First-principles data

Q: What does DFT-LDA give for the Cl_C defect in hexagonal Nb2CN (P-6m2) (1 out of 12)?
A: The substitutional energy is -0.25 eV.

Q: What does r2SCAN+rVV10 give for graphite (C) (P63/mmc)?
A: The cell volume per atom is 8.7 Å^3/atom.
In the lab, it shows a volume of 8.82 Å³/atom (diffraction).

Task: estimate the DFT-LDA result for the (100) surface of GeSiO4 (Pmn21) (6.9 Å film).
Answer: specific surface energy 2.75 J/m2

Q: What does GGA-PBE give for the Ta_Hf defect (site 3 of 4) in trigonal Hf4S2Se3Te3 (P3m1) (1 out of 12) (remark: doubtful)?
A: The average DOS within approximately ±0.4 eV of the Fermi level is 0.206 states/eV per atom.

Task: estimate the r2SCAN meta-GGA result for a (100)-oriented tetragonal BaCdSbF surface (P4/nmm) (thickness t = 6.8 Å).
Answer: average distance from each atom to its closest neighbor 2.696 Å, film thickness t from the outermost nuclear positions 5.163 Å and minimum atomic pair distance r_min 2.530 Å

Q: What does HSE06 hybrid DFT give for a (100)-oriented Ruddlesden–Popper KLaTiO4 surface (thickness t = 7.6 Å)?
A: The ionisation energy is 5.53 eV.

Task: estimate the r2SCAN meta-GGA result for triclinic Ti3CN2 (P-1).
Answer: average DOS within approximately ±0.4 eV of the Fermi level 0.343 states/eV per atom

Task: estimate the HSE06@PBE result for a (100)-oriented orthorhombic Al5P4As surface (Imm2) (thickness t = 7.8 Å).
Answer: CBM depth below vacuum 3.99 eV

Task: estimate the GGA-PBE result for a (110)-oriented tetragonal SiS2 surface (thickness t = 9.5 Å).
Answer: ionisation energy 6.76 eV

Task: estimate the PET-OMat-S (machine-learned potential) result for the neutral V_Al defect (site 3 of 4) in triclinic In2Al4NP5 (P1) (relative to the pure elements, supercell of 24 atoms).
Answer: E_f 2.73 eV

Task: estimate the PBE0@PBE result for monoclinic HfSnO4 (P21/c).
Answer: calculated direct gap E_g,dir 4.852 eV

Q: What does GGA-PBE give for the neutral Sb_Au defect in monoclinic K4AgAuSb2 (C2/m) (periodic cell with 32 atoms)?
A: The mean outward NN displacement Δr around the defect is 0.494 Å and the maximum atomic displacement in the host lattice is 0.495 Å.

Q: What does SevenNet-0 (machine-learned potential) give for the (001) surface of LaNbO4 (I41/a) (11.5 Å film)?
A: The specific surface energy is 0.63 J/m2.

Task: estimate the PET-MAD-S 1.6+D3(BJ) (machine-learned potential) result for a two-dimensional crystal of trigonal LaGaTe3 (P3m1) (1 ML).
Answer: energy of cleavage 0.37 J/m2

Task: estimate the GGA-PBE result for orthorhombic Na2MnCl4 (Pbam).
Answer: maximum local spin moment 4.465 μ_B

Q: What does GGA-PBE give for the neutral V_Sr defect in cubic Laves phase SrPd2 (Fd-3m) (Pd-rich environment, 24 atoms per supercell)?
A: The E_f is -0.23 eV.

Q: What does HSE03 give for the (010) surface of HfPdSi (Pnma) (9.7 Å film) (remark: doubtful: the step to a band edge, which was taken from another method's bands, may not hold here)?
A: The WF is 4.48 eV.

Q: What does GGA-PBE give for a (111) film of Cu (about 10 Å thick, with In for the outermost Cu)?
A: The average DOS within approximately ±0.2 eV of the Fermi level is 0.292 states/eV per atom.

Q: What does GGA-PBEsol give for the Re_Mo defect in cubic MoRu2Al (Fm-3m) (1 out of 8)?
A: The substitutional energy is 0.85 eV.

Q: What does GGA-PBE give for rhombohedral ScGa3O6 (R3)?
A: The D_calc is 5.524 g cm⁻³, the average distance from each atom to its closest neighbor is 1.963 Å, the mean interatomic distance between scandium and its 6 nearest neighbouring atoms is 2.124 Å and the mean interatomic distance between gallium and its 6 nearest neighbouring atoms is 2.038 Å.

Task: estimate the GGA-PBEsol result for a two-dimensional crystal of NbWTeS3.
Answer: mixing energy relative to isostructural NbWS4 and NbWTe4 sheets 12.67 meV/atom

Task: estimate the rSCAN result for the (001) surface of Li2PtF6 (P42/mnm) (9.2 Å film) (remark: doubtful: it includes the strain energy of another functional's geometry).
Answer: specific surface energy 0.39 J/m2

Q: What does r2SCAN meta-GGA give for the neutral V_S defect (site 1 of 4) in 8H-ZnS (P63mc) (periodic cell with 48 atoms)?
A: The mean outward NN displacement Δr around the defect is -0.267 Å and the maximum atomic displacement in the host lattice is 0.542 Å.

Q: What does GGA-PBE give for VSiC2 (R3m)?
A: The average DOS within approximately ±0.4 eV of the Fermi level is 0.487 states/eV per atom.